We ran vdW-DF-cx on HfVN2 [P-6m2] and found that its DOS within ~0.2 eV of EF is 0.460 states/eV per atom and its mean Fermi velocity ⟨vF⟩ is 3.205 10⁵ m/s.

We ran DFT (r2SCAN) on KScHf2O6 [Amm2, orthorhombic] (at 10 GPa) and found that its unit-cell parameter a is 8.027 angstrom, its lattice constant b is 5.564 angstrom, its lattice parameter c is 5.756 angstrom, its density is 6.937 g cm⁻³, its mean nearest-neighbour (NN) spacing is 2.063 angstrom and its min. Sc–1NN distance is 1.985 angstrom.

When Mn3S2Te [P3m1] is calculated with optB86b-vdW (remark: not the ground state), the DOS within ~0.2 eV of EF is 0.527 states/eV per atom, the spin polarization near the Fermi level is -51.30 % and the maximum local spin moment is 4.310 Bohr magnetons.

When ordered Al0.5Ga0.5N [R-3m, rhombohedral] (on the lattice of ScGaN2) is calculated with DFT (PBE) (remark: doubtful), the mean clamped-ion dielectric constant is 8.180 and the isotropically averaged refractive index n(λ → ∞) is 2.860. In the lab, Al0.5Ga0.5N (alloy, P63mc) shows an electronic permittivity of 4.4 (film, in the basal plane, infrared ellipsometry).

We ran PET-OMat-S (machine-learned potential) on CGe2Si7 [R3m, rhombohedral] and found that its mean atomic volume is 18.9 Å^3/atom.

When CuCd2Al [Pm] is calculated with MACE-MPA-0 (machine-learned potential), the enthalpy of formation is 0.04 eV atom⁻¹.

We ran MACE-MPA-0 (machine-learned potential) on KLaHf2O6 [Amm2, orthorhombic] (remark: without LO-TO splitting) and found that its highest optical phonon frequency at Γ is 763 cm^-1.

When AuCu3-type ScIn3 [Pm-3m, cubic] is calculated with DFT (PBE) (remark: without LO-TO splitting), the highest optical phonon frequency at Γ is 178 cm^-1.

When GaAlNP [Cm] (-2% biaxial strain in the (010) plane) is calculated with DFT (PBE), the hole conductivity effective mass (directional harmonic mean) is 0.257 mₑ, the elastic strain energy is 8.570 meV/atom and the ⟨σ∥⟩ (tension positive) is -4.427 GPa.

When titania(B) (at 2 GPa) is calculated with DFT (PBE), the unit-cell parameter a is 12.23 angstrom, the lattice constant b is 3.744 angstrom, the lattice parameter c is 6.598 angstrom, the density is 3.674 g cm⁻³, the mean nearest-neighbour (NN) spacing is 1.856 angstrom and the min. O–1NN distance is 1.769 angstrom. In the lab, TiO2 (C2/m) shows a = 12.197, b = 3.754, c = 6.535 Å (on the paper's own axes). In the lab, TiO2 (TiO2(B), monoclinic, C2/m) at ambient pressure shows a density of 3.73 g/cm³.

When K2NiF4-type Sr2CrO4 (at 6 GPa) is calculated with DFT (PBEsol), the DOS within ~0.2 eV of EF is 0.343 states/eV per atom, the spin polarization near the Fermi level is 86.74 % and the maximum local spin moment is 1.655 Bohr magnetons.

When Hf2ZrTiS8 [P-42m] (at 10 GPa) is calculated with GW (G0W0@PBEsol), the calculated E_gap is 0.97 eV.